DFT results

Calculations on CdMn2O4 (Fddd) with MACE-MPA-0 (machine-learned potential) (remark: doubtful) yield a bulk modulus of 118 GPa.

With DFT-PBE, we obtain for Ba8Sb2AsP (Amm2) a formation energy of -0.80 eV per atom.

With DFT-PBEsol, we obtain for orthorhombic ZnSiO$_{3}$ (Ibam, No. 72) (+0.5% strain applied along the [010] axis) a lattice constant a of 9.343 Å, a lattice constant b of 10.97 Å, a lattice constant c of 5.492 Å, a density of 3.338 g/cm³, a mean distance to the nearest neighbour of 1.691 Å and a shortest distance from O to its first shell of neighbours of 1.629 Å. In experiments on unstrained ZnSiO3 (amorphous), the density is 3.86 g/cm³ (glass).

Calculations on wurtzite GaN (P63mc) with PBE0@PBE yield a calculated band gap of 3.84 eV. Measurements on it find a band gap of 3.39 eV (bulk).

Calculations on monoclinic ZrO2 (P21/c) (+2% uniaxial strain along [010], other dimensions held) with HSE06@PBE yield a calculated smallest direct gap of 5.615 eV. When unstrained ZrO2 (monoclinic, P21/c) is measured, the smallest direct gap is 5.3 eV (electron energy loss spectroscopy).

Calculations on β-tin Si with DFT-r2SCAN yield a bulk modulus of 109 GPa. In experiments on Si (cubic diamond, Fd-3m), the bulk modulus is 98 GPa (298 K).

Calculations on cubic magnesium vanadium oxide Mg$_{2}$VO$_{4}$ (Fd$\bar{3}$m, No. 227) (+2.4% [001]/[110] shear strain) with DFT (LDA) yield a largest spin moment on one atom of 0.920 μB, an energy relative to the unstrained cell of 1.570 meV/atom and a shear stress of 2.210 GPa.

Calculations on NiMoAl10 (P312) (-1.5% biaxial strain in the (0001) plane) with DFT-PBE yield a strain normal to the (0001) plane of 1.525 %.